Simulation summary

BEEF-vdW run on TaW3GeSi7 (P4mm, tetragonal), niobium atom occupying a tungsten lattice site (NbW) (next to 10 Si), 8.33% Nb finished: mean density of states in a window of roughly ±0.4 eV centred on E_F = 0.235 states/eV per atom
WC run on Sn7Ge2Si5 (Imm2, orthorhombic) finished: mean density of states in a window of roughly ±0.4 eV centred on E_F = 0.131 states/eV per atom
r²SCAN+rVV10 run on Ni7Sn (Fm-3m), neutral N interstitial, 32-atom cell finished: mean density of states in a window of roughly ±0.4 eV centred on E_F = 0.945 states/eV per atom, spin polarisation near the Fermi level = -52.35 %, total spin magnetic moment of the cell = 10.77 μ_B, maximum site-projected spin moment = 0.881 μ_B
rVV10 run on Cu2MoSe4 (I-42m), sheet, 2 layers finished: cleaving energy = 0.43 J/m²
r²SCAN run on SnHfSi2O7 (C2, monoclinic) finished: unit-cell edge length a = 7.013 angstrom, unit cell dimension b = 8.667 angstrom, cell parameter along the c axis = 4.661 angstrom, conventional unit-cell parameter β = 100.5 deg
LDA run on MnGa2S4 (R3m, rhombohedral), atomically thin sheet, 2 layers finished: magnetization M = 0.59 μB/atom
PBEsol run on Mn2ZrWO8 (Cmmm, orthorhombic), (100) slab, 9.7 Å film (remark: not the ground state) finished: workfunction = 5.52 eV
PBEsol run on Ti3Rh2NiGaAl2 (Amm2, orthorhombic), neutral nitrogen at an interstitial site (N_i), 27-atom cell, from the pure elements finished: E_f = -0.37 eV
r²SCAN run on Mg2Hg2STe3 (Pm, monoclinic) finished: ΔH_f = -0.65 eV/atom
HSE06 run on NaCl-type BaO, silicon atom occupying an oxygen lattice site (SiO), 6.25% Si finished: calculated largest energy gap near the Fermi level = 0.999 eV, calculated occupied-unoccupied gap = 0.000 eV, total spin magnetic moment of the cell = 2 μ_B, maximum site-projected spin moment = 0.482 μ_B; vs observed: undoped BaO (Fm-3m): band gap = 3.95 eV
r²SCAN run on In2Ga3P5 (C2, monoclinic), neutral interstitial phosphorus (P_i), 30-atom cell finished: maximum change in position of a host atom = 1.002 angstrom
BEEF-vdW run on La2Pt3NiSi4 (C222, orthorhombic), germanium atom occupying a silicon lattice site (GeSi) (site 2 of 3), 1 in 12 (remark: doubtful: it includes the strain energy of another functional's geometry) finished: ΔE_sub = 0.45 eV
HSE06 run on melilite-type Sr2CoGe2O7, neutral oxygen vacancy (VO) (next to 2 Ge), 48-atom cell, from the pure elements finished: E_f = 3.67 eV
HSE06 run on PtPdTe2Se2 (Pc), (010) surface, 13.0 Å film (remark: doubtful: it includes the strain energy of another functional's geometry) finished: E_surf = 0.14 J/m²
HSE06 run on Ca2AgTeO6 (P1), neutral O vacancy (site 2 of 6), 30-atom cell finished: mean density of states in a window of roughly ±0.4 eV centred on E_F = 0.102 states/eV per atom
r²SCAN run on HfNbCoSi2 (C2/m, monoclinic), (010) slab, 3.8 Å film finished: mean density of states in a window of roughly ±0.2 eV centred on E_F = 0.858 states/eV per atom
r²SCAN run on MnFePd3Ni3 (P4mm) finished: mean density of states in a window of roughly ±0.4 eV centred on E_F = 0.584 states/eV per atom, spin polarisation near the Fermi level = -45.57 %, maximum site-projected spin moment = 3.860 μ_B
MACE-MPA-0 (machine-learned potential) run on TaIrGe (P-43m, cubic) finished: VRH Poisson's ratio = 0.360, v_L (polycrystal) = 4.268 km/s, transverse wave speed c_T in a polycrystalline solid = 1.997 km/s, Debye temperature from elastic constants = 251.0 K
HSE06 run on BaPd2Au (R-3m, rhombohedral), (11-20) slab, 11.6 Å film finished: workfunction = 3.47 eV
PET-OMat-S (machine-learned potential) run on ScPdCu3Ni (R3m, rhombohedral) finished: ΔH_f = -0.37 eV/atom
HSE12 run on MgLa3Al (Cmcm, orthorhombic), (001) slab, 8.2 Å film finished: workfunction = 3.02 eV
mBEEF run on Y6Au4AlGa (I4/mmm) finished: V/N = 23.1 A^3/atom
rev-vdW-DF2 run on BaAuGe (P213, cubic) finished: mean density of states in a window of roughly ±0.4 eV centred on E_F = 0.492 states/eV per atom
r²SCAN run on FePS (P21/c) finished: unit-cell edge length a = 5.499 angstrom, unit cell dimension b = 5.489 angstrom, cell parameter along the c axis = 5.543 angstrom, conventional unit-cell parameter β = 111.1 deg